Calculated properties

| crystal | space group | system | observed | functional | remark | result |
|---|---|---|---|---|---|---|
| ReO3-type WO3 | - | N on the O site (NO), 4.17% N doping | - | DFT-r2SCAN | - | cell spin magnetic moment 1 μ_B |
| TiPdSi | F-43m | - | - | HSE03 | - | theoretical bandgap energy 1.00 eV |
| Ge7Si | No. 38 | neutral Ge-on-Si antisite defect (GeSi), supercell size: 32 atoms | - | DFT-PBEsol | - | theoretical energy gap between occupied and unoccupied states 0.148 eV |
| clausthalite (PbSe) | - | neutral F at an interstitial site (F_i), 32-atom simulation cell, Pb-rich chemical potentials | - | revTPSS | doubtful: it includes the strain energy of another functional's geometry | formation energy -1.97 eV |
| TiSi | No. 65 | (010) slab, 12.3 Å thick layer | - | DFT-PBE | - | vacuum work function 3.59 eV |
| NaCl-type LaAs | - | - | - | PW91 | doubtful | electronic DOS in a window of about ±0.2 eV centered on the Fermi energy 0.086 states/eV per atom |
| CaAg | Cmcm | (001) surface, 4.6 Å film | - | DFT-PBEsol | - | electronic DOS in a window of about ±0.2 eV centered on the Fermi energy 0.396 states/eV per atom |
| PbSnTe2 | No. 166 | (11-20) slab, 4.6 Å thick layer | - | DFT-HSE06 | - | theoretical smallest direct gap 1.468 eV |
| Co2ZrSi2 | No. 139 | - | - | DFT (LDA) | - | electronic DOS in a window of about ±0.2 eV centered on the Fermi energy 0.522 states/eV per atom |
| AlCl3 | No. 12 | two-dimensional (2D) nanosheet, layer number N = 1 | - | PBE+D4 | - | EA 2.53 eV |
| EuCd2As2 | No. 164 | (0001) slab, 14.5 Å thick layer | - | DFT-PBE | - | theoretical bandgap energy 0.00 eV |
| NaAuSe | No. 194 | - | - | r2SCAN+D3(BJ) | - | theoretical bandgap energy 0.00 eV |
| Hf2ZrS6 | No. 12 | - | - | SevenNet-l3i5+D3(BJ) (machine-learned potential) | - | formation energy -1.68 eV/atom |
| monoclinic CaC2-II | - | - | CaC2 (α): formation enthalpy -62.8 kJ/mol (298 K) | DFT (LDA) | doubtful: it includes the strain energy of another functional's geometry | formation energy 0.16 eV/atom |
| BaSrTiSnO6 | No. 47 | - | - | MACE-MPA-0 (machine-learned potential) | - | formation energy -2.78 eV/atom |
| MnO2 | - | thin film exposing the (100) face, slab thickness of about 9 Å | - | DFT (LDA) | not the ground state | vacuum work function 6.76 eV |
| MgZn2O3 | No. 8 | neutral Mg-on-Zn antisite defect (MgZn) (site 3 of 4), supercell size: 36 atoms | - | DFT-PBE | - | average outward displacement of the defect's nearest neighbors -0.021 Å; maximum host-atom displacement Δr_max 0.036 Å |
| Ni3Sn | No. 194 | - | formation enthalpy -93.8 kJ/mol | PET-OMat-S (machine-learned potential) | - | formation energy -0.18 eV/atom |
| sphalerite-type CdSe | - | - | CdSe (P63mc): volume 28.05 Å³/atom (diffraction) | PET-OMat-S (machine-learned potential) | - | atomic volume 29.9 A^3/atom |
| HgZn7S6Se2 | No. 8 | neutral Zn-on-S antisite defect (ZnS) (site 5 of 6), 32-site supercell, all Δμ = 0 relative to the elemental phases | - | PET-OMAD-S (machine-learned potential) | - | formation energy 4.35 eV |
| β-FeB | - | (010) slab, 4.4 Å thick layer | bulk FeB (Pnma): band gap 0 eV (a metal, no gap) | DFT-PBE | - | theoretical bandgap energy 0.00 eV |
| Fe3CoNi2 | No. 12 | - | - | DFT-PBE | - | atomic volume 11.3 A^3/atom |
| TaW2MoN4 | No. 164 | vanadium on the Ta site, sublattice concentration 1/4 | - | rVV10 | doubtful: it includes the strain energy of another functional's geometry | substitution energy E_sub -0.39 eV |
| Y2Hf2O7 | No. 12 | (010) slab, 9.4 Å thick layer | - | DFT-r2SCAN | - | IP 5.94 eV |